{"formula": "Cr₆S", "sg": "P3̄1m, #162", "xc": "PET-MAD-S 1.6 (machine-learned potential)", "modulus of rigidity (Hill average) [GPa]": 26.44, "isotropic Young's modulus in the Voigt–Reuss–Hill (VRH) scheme [GPa]": 76.07, "c11 [GPa]": 240.7, "c12 [GPa]": 231.1, "c13 [GPa]": 155.2, "c33 [GPa]": 292.8}
{"formula": "BaMgAl", "sg": "I4/mmm", "case": "-1% uniaxial strain along [110]", "xc": "HSE06", "remark": "without LO-TO splitting", "highest-frequency Γ mode without LO–TO splitting [cm⁻¹]": 288}
{"formula": "Cd₂Si₂P₃As", "sg": "C2, #5", "xc": "MACE-MPA-0 (machine-learned potential)", "formation energy from the elements [eV/atom]": -0.20}
{"formula": "Pb₄SeS₂Te", "sg": "Pmmm, #47", "xc": "PET-MAD-S 1.6 (machine-learned potential)", "formation energy from the elements [eV/atom]": -0.60}
{"formula": "Mg₂ScPd₃", "sg": "P4/mmm, #123", "xc": "HSE06", "formation energy from the elements [eV/atom]": -0.95}
{"formula": "ZrSSe", "sg": "P3m1, #156", "case": "+2% biaxial strain in the (0001) plane", "xc": "LDA", "V/N [A^3/atom]": 22.9}
{"formula": "NaAlSe₂", "sg": "R3m, #160", "observed": "NaAlSe2 (C2/c): volume = 24.88 Å³/atom (diffraction)", "xc": "PET-OMat-S (machine-learned potential)", "V/N [A^3/atom]": 21.7}
{"formula": "In2AlAs2Sb", "sg": "I-4m2", "case": "at 3 GPa", "xc": "r2SCAN0", "calculated band gap [eV]": 1.89}
{"formula": "Ni₇Ag", "sg": "Fm3̄m, #225", "xc": "EAM (force field)", "bulk modulus [GPa]": 144}
{"formula": "SnGe", "sg": "Imm2, #44", "xc": "r2SCAN", "remark": "without LO-TO splitting", "highest-frequency Γ mode without LO–TO splitting [cm⁻¹]": 250}
{"formula": "Mo₅Sn", "sg": "Cmmm, #65", "case": "on the lattice of Ta5Sn", "xc": "HISS", "calculated band gap [eV]": 0.00}
{"formula": "Y₂Sc₂GaN₅", "sg": "Immm, #71", "xc": "PET-OMAD-S (machine-learned potential)", "remark": "doubtful: the cell is unstable against strain in DFT", "bulk modulus [GPa]": 178}